First-principles data

Crystal  Space group  Theory  Mean atomic volume [Å³/atom]  experiment
HfZrCl8  P2  PET-OMAD-S+D3(BJ) (machine-learned potential)  25.5  -
As2HfNi4  P4_2/mnm  PET-OMat-S (machine-learned potential)  13.3  -
Br2ClIn4N3  Cm  GGA-PBEsol  21.7  -
HfO2  P42/nmc  revPBE  11.6  HfO2 (P21/c): volume 11.53 Å³/atom (diffraction)
NiPtSi  P-62m  MACE-MPA-0 (machine-learned potential)  13.3  -
AuPt  P4/mmm  EAM (force field)  17.0  -
AsClGa2  Pmn2_1  GGA-PBEsol  26.0  -
As2Cd2Sr  P-3m1  GGA-PBEsol  25.0  -
InGaSSe  Pm  PBE+D3(BJ)  25.3  -
TlAlF4 (thallium tetrafluoroaluminate)  P4/mmm  GGA-PBEsol  14.0  volume 14.23 Å³/atom (diffraction)
H2Li8NP  I-4  PET-MAD-S 1.6 (machine-learned potential)  12.1  -
AlHf4Ni4Sn  P4/m  MACE-MPA-0 (machine-learned potential)  16.5  -